DFT results

According to r2SCAN meta-GGA, CsSr2V3O10 (space group P4/mmm) has a maximum site-projected spin moment of 0.000 μ_B. At the PBE+U level, Fe₃Ag₂TeO₈ (space group No. 2) shows a maximum site-projected spin moment of 4.260 μ_B. At the DFT (PBE) level, Ba₂Mg₃MnCd₄ intermetallic (space group No. 129) shows a maximum site-projected spin moment of 3.880 μ_B. At the PBE+U level, the potassium iron gallium fluoride K₂FeGaF₇ (space group No. 74) shows a maximum site-projected spin moment of 3.790 μ_B. According to PBE+U, the thallium cobalt fluoride Tl₃CoF₆ (space group No. 139) has a maximum site-projected spin moment of 3.240 μ_B. At the PBE+U level, Li2VMo2O8 (space group P1) shows a maximum site-projected spin moment of 1.890 μ_B. According to HSE06 hybrid DFT, the tungsten vanadium oxide WVO₄ (space group No. 10) has a maximum site-projected spin moment of 1.497 μ_B. At the DFT-LDA level, MnFeCo₃Pd₃ intermetallic (space group No. 47) shows a maximum site-projected spin moment of 2.868 μ_B. At the r2SCAN meta-GGA level, Re₂SeTe₃ (space group No. 156) (remark: doubtful) shows a maximum site-projected spin moment of 1.027 μ_B. At the DFT (PBE) level, cadmium iron oxide (CdFe₂O₄) (space group No. 141) (biaxially strained by +2% in the (001) plane, cell otherwise fixed) shows a maximum site-projected spin moment of 3.800 μ_B. According to PBE+U, the lithium lead nickel fluoride LiPbNiF₆ (space group No. 163) has a maximum site-projected spin moment of 1.800 μ_B. At the DFT (PBE) level, a 2D sheet of zirconium vanadium tungsten selenide Zr₂VWSe₈ (remark: not the ground state; doubtful) shows a maximum site-projected spin moment of 1.539 μ_B. At the PBE+U level, Cs₃V₃C₂O₁₂ (space group No. 189) shows a maximum site-projected spin moment of 0.940 μ_B. At the r2SCAN meta-GGA level, CoTeVO6 (space group P42nm) shows a maximum site-projected spin moment of 2.660 μ_B. According to SCAN, LiFeS₂O₈ (space group No. 12) (at 2 gigapascals) has a maximum site-projected spin moment of 4.183 μ_B. When LiFeS2O8 (P21/c) at ambient pressure is measured, the ordered moment is 4.33 μB (for Fe, 1.85 K, neutron powder diffraction). According to DFT (PBE), the hafnium vanadium tungsten arsenide Hf₃V₆W₄As (space group No. 194) has a maximum site-projected spin moment of 0.000 μ_B. According to rSCAN, Mn₂SeSO₈ (space group No. 38) (ferromagnetic) has a maximum site-projected spin moment of 4.476 μ_B. According to r2SCAN meta-GGA, the barium nickel aluminum oxide BaNiAl₄O₈ (space group No. 44) has a maximum site-projected spin moment of 1.700 μ_B. At the DFT-LDA level, MgMnO2 (space group R-3m) (remark: not the ground state) shows a maximum site-projected spin moment of 4.461 μ_B. At the PBE+U level, Ge2VO4 (space group P42/mbc) shows a maximum site-projected spin moment of 1.080 μ_B. According to PBE+U, Eu2NiP3 (space group Pnma) has a maximum site-projected spin moment of 6.670 μ_B. According to PW91, NiMgTi2O6 (space group R3) has a maximum site-projected spin moment of 1.505 μ_B. At the r2SCAN meta-GGA level, the manganese osmium oxide Mn₂Os₂O₉ (space group No. 43) shows a maximum site-projected spin moment of 4.280 μ_B. According to DFT (PBE), molybdenum(IV) oxide (MoO₂) (space group No. 225) (lattice fixed to that of RhO₂) has a maximum site-projected spin moment of 2.259 μ_B.